Simulation summary

## WGeSi, thin (110)-oriented layer, about 9 Å thick, with C for the outermost Ge
DFT-PBEsol results
density of states within about 0.2 eV of the Fermi level: 0.555 states/eV per atom

## rhombohedral diantimony triselenide
r2SCAN+D3(BJ) results
volume: 27.0 Å³/atom
experimental value: Sb2Se3 (Pnma): volume = 27.09 Å³/atom (diffraction)

## ordered Ga0.5Al0.5N(11-20) surface (space group R3m), 7.8 Å film
DFT-PBEsol results
ionization potential: 5.67 eV

## sodium lithium manganese chloride Na4Li2MnCl8 (space group I4/mmm)
DFT-HSE06 results
largest spin moment on one atom: 4.507 μB